Al6PtNi3La (Amm2) was studied in r2SCAN-L, where its density of states within about 0.4 eV of the Fermi level equals 0.427 states/eV per atom. AuHf4GeC2 (P-6m2) was studied in rev-vdW-DF2 (remark: doubtful: it includes the strain energy of another functional's geometry), where its formation energy equals -0.85 eV per atom. Within LDA, hexagonal WO3 (P6/mmm) (+2% equibiaxial strain in (11-20)) is found to have a volume of 15.2 Å³ per atom. Experiment gives unstrained WO3 (P6/mmm) a volume of 14.99 Å³/atom (diffraction). Within PET-OMat-S (machine-learned potential), Ni3Cu3Co (Imm2) (remark: without LO-TO splitting) is found to have a highest zone-center phonon of 272 cm⁻¹. Within GGA-PBEsol, ordered Sr0.5Ca0.5N2 (C2) is found to have a volume of 13.7 Å³ per atom. Within PBEsol+DMFT, In4Al4Cr3 (Cm) (remark: not the ground state) is found to have a largest lasting moment of a d shell in the paramagnet of 3.609 μB and a largest instantaneous moment of a d shell of 3.825 μB. Within r²SCAN, AgSbTe2 (Amm2) is found to have a calculated band gap of 0.00 eV. In the lab, AgSbTe2 (alloy, Fm-3m) shows a band gap of 0.3 eV (optical reflectance). In12Mn (Im-3) was studied in SevenNet-l3i5 (machine-learned potential), where its elastic constant C11 equals 38.77 GPa, its elastic constant C12 equals 35.63 GPa and its elastic constant C44 equals 0.20 GPa.